First-principles data

| compound | space group | method | remark | formation energy from the elements [eV/atom] | expt. |
|---|---|---|---|---|---|
| tetragonal pentamolybdenum trisilicide | I4/mcm | optB86b-vdW | - | -0.38 | formation enthalpy = -74.1 kcal/mol (298 K) |
| orthorhombic cobalt monoboride (CoB) | Pnma | BEEF-vdW | - | -0.34 | - |
| hexagonal Zr5Sn3 | P63/mcm | DFT-r2SCAN | - | -0.63 | formation enthalpy = -570 kJ/mol |
| CsCl-type LaAg | Pm-3m | BEEF-vdW | - | -0.27 | - |
| C15 GdFe2 | Fd-3m | optB88-vdW | - | -0.10 | formation enthalpy = -34.79 kJ/mol (298 K, solution calorimetry in molten Al) |
| NiSO4·H2O | C2/c | HSE06+D3 | D3 may have made this false | -1.42 | - |
| monoclinic GdCd4O(BO3)3 | Cm | optB88-vdW | - | -2.21 | - |
| Co3Al2Si3O12 garnet | - | rVV10 | - | -2.32 | - |
| Cs2MgSn3Se8 | P212121 | AM05 | - | -0.74 | - |
| B2 YIr | - | DFT-r2SCAN | - | -0.86 | formation enthalpy = -132 kJ/mol, or -0.683 eV/atom (powder, direct synthesis calorimetry at 1473 K) |
| TiAu2 | I4/mmm | SCAN | - | -0.65 | - |
| kesterite Cu2ZnGeS4 | I-4 | HSE06+D3 | - | -0.58 | - |
| calcia (CaO) | - | rVV10 | - | -3.22 | formation enthalpy = -635.5 kJ/mol (cubic, 293 K) |
| heazlewoodite (nickel subsulphide) | - | HSE06+D3 | D3 may have made this false | -0.44 | formation enthalpy = -48.5 kcal/mol (heazlewoodite) |
| Tl-2212 (Tl2212) | - | DFT-r2SCAN | - | -1.71 | - |
| orthorhombic CsCdAuS2 | Cmme | SCAN | - | -0.89 | - |
| tetragonal Ba2ZrS4 | I4/mmm | revPBE+D3 | - | -2.02 | - |
| Fe2P | P-62m | DFT (LDA) | - | -0.54 | formation enthalpy = -161 kJ/mol, or -0.556 eV/atom (298 K) |
| lacunar spinel GaV4Se8 | F-43m | DFT-r2SCAN | - | -0.92 | - |
| monoclinic NaCeP2Se6 | P21/c | MS2 | - | -0.84 | - |
| cubic GdPdBi | F-43m | PBE0 | - | -1.16 | - |
| monoclinic Cs3Nb2AsSe11 | Cc | vdW-DF3-opt2 | - | -0.77 | - |
| LuNi2B2C | I4/mmm | MS2 | - | -0.43 | - |
| cubic double perovskite Ba2YbTaO6 | - | revPBE | - | -2.84 | - |
| B2 PdAl | - | MS2 | - | -0.90 | PdAl (phase not stated): formation enthalpy = -39 kcal/mol, or -0.846 eV/atom (298 K) |
| monoclinic molybdenum pentafluoride (MoF5) | C2/m | LAK | - | -2.81 | formation enthalpy = -1387 kJ/mol (alkaline hydrolysis calorimetry) |
| hexagonal Sc5Sn3 | P63/mcm | HSE06+D3 | - | -0.86 | - |
| Zn2GeO4 | R-3 | optB88-vdW | - | -1.72 | - |
| FeO | Fm-3m | rev-vdW-DF2 | - | -1.01 | formation enthalpy = -272 kJ/mol, or -1.41 eV/atom |
| hexagonal RbSc(SeO3)2 | P63mc | vdW-DF3-opt2 | - | -1.88 | - |
| tetragonal cerium dicarbide | - | vdW-DF2 | - | -0.40 | formation enthalpy = -97.1 kJ/mol (tetragonal, 298 K) |
| pyrite iron disulphide | - | optB88-vdW | - | -0.63 | formation enthalpy = -178.2 kJ/mol, or -0.6156 eV/atom (pyrite, 298 K) |